First-principles data

We ran DFT (r2SCAN) on cubic VPt₃ (Pm3̄m) (6 GPa) and found that its net magnetic moment μ is 0.3 Bohr magnetons per atom. In experiments on VPt3 (Cu3Au type, Pm-3m) at ambient pressure, the saturation moment per atom is 0.0253 μB (atomically ordered). When Mn4PAs3 (Pm) (+2.4% uniaxial strain along [001]) is calculated with PBEsol+DMFT, the highest long-lived on-site d-electron moment in the paramagnetic (PM) phase is 1.476 μ_B, the maximum short-time (τ = 0) d-shell moment is 2.345 μ_B and the effective mass enhancement is 2.953. We ran PET-OMAD-S (machine-learned potential) on Rh3Ir5 (I-4m2) and found that its bulk modulus B is 351 GPa. We ran r2SCAN+D3(BJ) on triclinic C₅H₄N₂O₃S₂ (P1̄) (2 GPa) and found that its calculated energy gap is 2.1 eV. When tetragonal AsVO₄ (I4₁/a) is calculated with DFT (r2SCAN), the optical absorption threshold at 10 per micron is 1.664 eV, the reflectance R at λ = 589 nm is 28.59 %, the real refractive index (589 nm) is 3.089, the 589 nm extinction coefficient is 0.763, the real refractive index (193 nm) is 2.329 and the 193 nm extinction coefficient is 2.280. When Ti2MnAu9 (P4/mmm) is calculated with DFT (r2SCAN), the min. optical phonon freq. at Γ (imag. as negative) is -25.29 cm-1. We ran HSE12s on tetragonal Nb₈Re (I4/mmm) and found that its mean atomic volume is 17 Å3/atom. We ran PBEsol+DMFT on Mn3N (P6322) and found that its highest long-lived on-site d-electron moment in the paramagnetic (PM) phase is 1.208 μ_B, its maximum short-time (τ = 0) d-shell moment is 2.338 μ_B and its effective mass enhancement is 2.758. We ran WC on trigonal B₂Al₂NP₃ (P3m1) and found that its density of electronic states g(E) within roughly 0.2 eV on either side of the Fermi level is 0.133 states/eV per atom. When beta-lead monoxide (Pbcm) (under uniaxial strain of +1% in the [010] direction) is calculated with rev-vdW-DF2, the mean atomic volume is 20 Å3/atom. Experimentally, unstrained PbO (Pbcm) has a volume of 19.22 Å³/atom (diffraction). When trigonal Co₆N (P3̄1m) (AFM stacking of FM (0001) layers) is calculated with PBEsol+SOC, the net magnetic moment μ is 0.0 Bohr magnetons per atom. We ran DFT-PBEsol on rhombohedral ZnGeS₃ (R3̄) (remark: doubtful: it relaxed to a cell whose proportions differ from the given one's by over 8%) and found that its m_h* (harmonic average over directions) is 0.431 m0.